DFT results

formula	space group	system	theory	volume [Å³ per atom]	lab value
hafnium tungsten oxide HfWO$_4$	P-1	spin-unpolarized	DFT (r2SCAN)	11.6	-
platinum germanide Pt$_3$Ge$_5$	P2$_1$	-	DFT (r2SCAN)	17.9	-
scandium thiophosphate	P2$_1$/c	-	r²SCAN+rVV10	24.0	-
calcium palladium zirconium oxide Ca$_2$PdZrO$_6$	P2$_1$/m	-	DFT (r2SCAN)	12.2	-
marcasite iron ditelluride	-	-	r²SCAN+rVV10	20.9	volume 21.44 Å³/atom (diffraction)
TiMn4Co8Si3	Pm-3m	-	DFT (r2SCAN)	11.2	-
ordered Sc$_{0.75}$Ga$_{0.25}$N	P-43m	-	DFT (r2SCAN)	13.7	-
WOI$_2$	P-1	-	HSE06+D3	30.9	-
copper silicide Cu$_8$Si	Fm-3m	-	DFT (r2SCAN)	11.6	-
calcium nickel scandium oxide CaNiScO$_4$	P2$_1$	-	r²SCAN+U	10.9	-
Cu$_2$NiGeP$_4$	P2$_1$/c	-	r²SCAN+rVV10	14.7	-
iron molybdenum oxide Fe$_4$Mo$_3$O$_{15}$	P3	-	r²SCAN+U	17.1	-
manganese mononitride	F-43m	-	DFT (r2SCAN)	11.0	-
Pt$_3$CTe	P-3m1	-	r²SCAN+rVV10	17.8	-
α-GeSe	Pnma	-	optB86b-vdW	23.7	volume 22.91 Å³/atom (diffraction)
nickel aluminum oxide Ni$_2$Al$_2$O$_5$	P2$_1$/m	-	r²SCAN+U	9.3	-
nickel aluminum germanide NiAlGe	P4/nmm	spin-unpolarized	DFT (r2SCAN)	14.8	-
Cs20P6SI14	P-3	-	DFT (r2SCAN)	51.8	-
bismuth tungsten telluride Bi$_2$WTe$_5$	P-1	-	r²SCAN+rVV10	32.3	-
RuWO6	P4/m	-	r²SCAN+rVV10	12.6	-
manganosite (manganous oxide)	-	-	DFT (r2SCAN)	10.8	volume 10.96 Å³/atom (diffraction)
nickel molybdenum nitride Ni$_3$Mo$_2$N$_4$	P-1	-	DFT (r2SCAN)	9.6	-
aluminum carbide Al$_2$C	P6$_3$/mmc	spin-unpolarized	DFT (r2SCAN)	13.1	-
Li8LuScTi4Te13	P3m1	-	DFT (r2SCAN)	24.9	-
Ca-Hf-Pd compound CaHf$_5$Pd	Pmma	-	DFT (r2SCAN)	22.2	-
CaMnHf2Se6	Cmc21	-	DFT (r2SCAN)	24.4	-
lithium platinum oxide Li$_2$PtO$_2$	Immm	-	DFT (r2SCAN)	10.4	-
zinc manganese vanadium nitride Zn$_3$MnVN$_4$	P1	-	DFT (r2SCAN)	11.5	-
titanium manganese ruthenium phosphide TiMn$_3$RuP$_4$	C2/m	-	r²SCAN+rVV10	13.7	-
ordered Cs$_{0.75}$Li$_{0.25}$Ge	Pnma	-	DFT (r2SCAN)	35.3	-
La-Hf-Mo compound LaHf$_4$Mo$_2$	P4/nmm	-	DFT (r2SCAN)	21.7	-
NbAl4C4	P-3m1	no spin	r²SCAN+rVV10	11.3	-